LiIrB (Fddd): theory against experiment

Volume
- calculated, DFT (PBE): 12.43 Å³/atom
- calculated, DFT (r2SCAN): 12.25 Å³/atom
- lab: 12.21 Å³/atom (diffraction)